Computed values

layered LiNiO2 (space group R-3m) | SevenNet-0 (machine-learned potential) | volume per atom: 8.7 A^3/atom
Pt2NiCuAl5 (space group P3m1), at 3 GPa | GGA-PBEsol | volume per atom: 15.8 A^3/atom
Al3P2As (space group Imm2) | LDA | volume per atom: 20.9 A^3/atom
CdSnO3 (space group R32), +3% biaxial strain in the (0001) plane | GGA-PBEsol | volume per atom: 13.3 A^3/atom
pyrophanite (MnTiO3) (space group R-3) | r²SCAN | volume per atom: 10.8 A^3/atom; vs observed: volume 10.89 Å³/atom (diffraction)
CaGa6 (space group Pm-3m) | GGA-PBEsol | volume per atom: 29.3 A^3/atom
NaPO3 (space group R-3c) | r²SCAN | volume per atom: 13.3 A^3/atom; vs observed: NaPO3 (P21/c): volume 13.12 Å³/atom (diffraction)
Pb3GeSe4 (space group P4/mmm) | SevenNet-0 (machine-learned potential) | volume per atom: 28.6 A^3/atom
Sc6NiTe2 (space group P-62m) | PET-OMat-S (machine-learned potential) | volume per atom: 21.8 A^3/atom
rock-salt NaF (space group Fm-3m), +1% uniaxial strain along [110] | MACE-MPA-0 (machine-learned potential) | volume per atom: 13.4 A^3/atom; vs observed: unstrained NaF (Fm-3m): volume 12.49 Å³/atom (341 K, diffraction)
Rb2SeCl3I3 (space group R3m), at 4 GPa | GGA-PBEsol | volume per atom: 28.9 A^3/atom
Co3NiAl4 (space group R3) | EAM (force field) | volume per atom: 14.1 A^3/atom
MgHg3S3Se (space group Pm) | SevenNet-0 (machine-learned potential) | volume per atom: 27.0 A^3/atom
ordered Ge0.5Si0.5O2 (space group P-42_1m) | rigid-ion Morse (force field) | volume per atom: 8.9 A^3/atom
AlPS2Te2 (space group C2), -1.5% biaxial strain in the (001) plane | PBE+D3 | volume per atom: 29.9 A^3/atom
Sr2TiNbO6 (space group P4/mmm) | GGA-PBE | volume per atom: 12.9 A^3/atom